Computed values

[PBE] scandium tantalate [P21/c], -1.2% biaxial strain in the (001) plane: energy relative to the unstrained cell = 3.486 meV/atom, mean in-plane stress, positive in tension = -3.588 GPa
[PBEsol+D3(BJ)+SOC] Cs2TeI6 [Fm-3m], +2.4% shear strain between [110] and [001]: calculated band gap = 0.82 eV; vs measured: unstrained Cs2TeI6 (Fm-3m): band gap = 1.5 eV (indirect)
[MACE-MPA-0 (machine-learned potential)] Nb6InSi [Pm-3]: volume = 17.9 Å³/atom
[PBE+rVV10L] 1T-platinum diselenide: density of states within about 0.2 eV of the Fermi level = 0.234 states/eV per atom
[PET-OMat-S (machine-learned potential)] WVN2 [Imm2]: lowest optical phonon at the zone centre (negative if imaginary) = 252.4 cm⁻¹
[r2SCAN] cubic PTO, started as Pm-3m: formation energy = -2.56 eV/atom; vs measured: PbTiO3 (distorted CaTiO3 type, P4mm): formation enthalpy = -286.5 kcal/mol (298 K)
[PBE0@PBE] silica [P1], -3.6% biaxial strain in the (001) plane: calculated smallest direct gap = 8.370 eV; vs measured: unstrained SiO2 (P42/mnm): optical gap = 8.75 eV (single crystal, 290 K, optical absorption threshold)
[HSE06] ordered WS1.25Se0.75 [Pm], Pm order with 35% unlike pairs: calculated smallest direct gap = 1.663 eV
[PBE] NiAs-type CrSb [P63/mmc], +2% uniaxial strain along [11-20]: volume = 20.8 Å³/atom; vs measured: unstrained CrSb (P63/mmc): volume = 19.88 Å³/atom (diffraction)
[MACE-MPA-0 (machine-learned potential)] RuRhNiAl3 [P4mm]: formation energy = -0.82 eV/atom
[PBEsol] Hf2ZrTi2N5 [I4/mmm], -1.5% biaxial strain in the (001) plane: strain normal to the (001) plane = 0.616 %
[PBE] Co3AgCuIn [P3m1]: net magnetic moment = 0.64 μB/atom
[rVV10] CoSnH3 [Cmcm], at 4 GPa: calculated band gap = 0.00 eV
[PBE+D3(BJ)] Ag3CuIn8 [C222]: volume = 21.3 Å³/atom
[PBE] ordered W0.8Mo0.2N [Cm], at 12 GPa: volume = 10.0 Å³/atom
[PBE] In6PAs4Sb [P3m1], +2.4% uniaxial strain along [0001]: calculated band gap = 0.00 eV
[SevenNet-0 (machine-learned potential)] SnGeSi4N8 [Pm]: formation energy = -0.67 eV/atom
[PET-OMAD-S+D3(BJ) (machine-learned potential)] GaAlN2 [P3m1], -2% biaxial strain in the (0001) plane: energy relative to the unstrained cell = 12.17 meV/atom, mean in-plane stress, positive in tension = -9.366 GPa
[PET-OMat-S (machine-learned potential)] Co2OS [R3m] (remark: doubtful: it relaxed to a cell whose proportions differ from the given one's by over 8%): shear modulus (Hill average) = 45.12 GPa, Young's modulus (Hill average) = 119.8 GPa, elastic constant C11 = 161.7 GPa, elastic constant C12 = 97.18 GPa, elastic constant C13 = 78.68 GPa, elastic constant C33 = 208.6 GPa
[PBE] δ-H3AlO3: lattice constant a = 5.116 Å, lattice constant b = 5.156 Å, lattice constant c = 7.291 Å, density = 2.693 g/cm³, mean distance to the nearest neighbour = 1.127 Å, shortest distance from H to its first shell of neighbours = 0.986 Å; vs measured: a = 5.063 Å (neutron diffraction, on the paper's own axes); H3AlO3 (bayerite, P21/c): density = 2.53 g/cm³ (298 K)
[PBEsol] BaY2MnO5 [Immm], -1.6% uniaxial strain along [100]: longest distance from Y to its first shell of neighbours = 2.397 Å
[LDA] ScYAlN3 [P3m1] (remark: doubtful: the gap is so narrow that the bands may be inverted): hole mass (harmonic mean over directions) = 0.421 m_e
[PBEsol] cobalt disilicide [I4/mmm]: calculated band gap = 0.00 eV
[PBE+D3(BJ)] InGa5Al2Se8 [P3m1]: mean electron effective mass = 0.13 m_e
[LDA] Zr3SiO8 [Pmm2]: volume = 10.4 Å³/atom
[vdW-DF2] WTiO4 [Pmmm]: volume = 11.6 Å³/atom
[LDA] ordered Ta0.5Nb0.5O2 [P-421m]: density of states within about 0.4 eV of the Fermi level = 0.443 states/eV per atom
[GFN1-xTB (tight binding)] GeBi2Te4 [R-3m], at 4.5 GPa: volume = 26.7 Å³/atom; vs measured: GeBi2Te4 (R-3m) at ambient pressure: volume = 29.61 Å³/atom (diffraction)
[LDA] AgIn2 [R3m], at 0.5 GPa: density of states within about 0.2 eV of the Fermi level = 0.359 states/eV per atom
[PBE0@PBE] alpha-tin(II) pyrophosphate, -1.5% biaxial strain in the (001) plane: calculated smallest direct gap = 4.976 eV
[LDA] ordered Sn0.5Ge0.5Se2 [P-3m1] (remark: doubtful: the gap is so narrow that the bands may be crossed or inverted): calculated smallest direct gap = 0.446 eV
[PBEsol] NaSb [P4/mmm], +1% biaxial strain in the (001) plane: lowest optical phonon at the zone centre (negative if imaginary) = 111.5 cm⁻¹